Calculated properties

PBE+U predicts that barium manganese niobate [P-3m1, trigonal] has a maximum site-projected spin moment of 4.590 μB. When it is measured, the ordered moment is 4.91 μB (for Mn, 1.5 K, neutron powder diffraction). PBEsol predicts that NiPdSi2 [P21/m, monoclinic] has a unit cell dimension a of 5.360 Å, a b of 3.395 Å, a c-axis lattice parameter of 5.841 Å, a ρ_calc of 6.913 g/cc, an average nearest-neighbour interatomic distance of 2.330 Å and a lattice angle β of the conventional cell of 90.44 degrees. RPBE gives As3Ga2In [I-4m2, tetragonal] (+1.6% biaxial strain in the (001) plane, other dimensions held) a lowest zone-center optical phonon frequency (negative if imaginary) of 57.85 cm^-1. PBEsol gives Hf3O8Ti [P-4m2, tetragonal] (on the lattice of Hf3ZrO8) an average nearest-neighbour interatomic distance of 2.028 Å and an average nearest-neighbor distance at the 4-coordinate Ti site of 1.994 Å. PBE predicts that O6SnSr2Ti [I4/m, tetragonal] (+3% uniaxial strain along [001], other dimensions held) has a strain-induced change in total energy of 8.980 meV/atom and a uniaxial normal stress (compression negative) of 7.356 GPa. HSE06@PBE gives chalcopyrite magnesium silicon arsenide [I-42d, tetragonal] a calculated lowest direct band-gap energy E_dir of 1.847 eV. As measured, MgSiAs2 (I-42d) has a band gap of 1.83 eV. PBEsol predicts that CeMg [Pm-3m, cubic] has a mean carrier speed at the Fermi energy of 0.920 10⁵ m/s. PBE+D3(BJ) predicts that HfNbS8Sn2 [Cm, monoclinic] (+1% biaxial strain in the (100) plane, other dimensions held) has a N(E) within ~0.4 eV of EF of 0.217 states/eV per atom, a strain-induced change in total energy of 1.720 meV/atom and an average in-plane normal stress (+ tensile, − compressive) of 1.434 GPa. PBEsol gives Se10Ta3V [Amm2, orthorhombic] an atomic volume of 31.3 Å^3/atom. r2SCAN gives O6Pb2ReTi [Fm-3m, cubic] a N(E) within ~0.2 eV of EF of 0.446 states/eV per atom. rigid-ion Morse (force field) gives 2H-ScCuO2 [P63/mmc] (+1.2% biaxial strain in the (10-10) plane) (remark: without LO-TO splitting) an ω_max(Γ) of 812 cm^-1. PET-OMAD-S (machine-learned potential) gives Ti3MoN2 [Imm2] (-2% biaxial strain in the (001) plane) a strain-induced change in total energy of 13.31 meV/atom and an average in-plane normal stress (+ tensile, − compressive) of -9.177 GPa.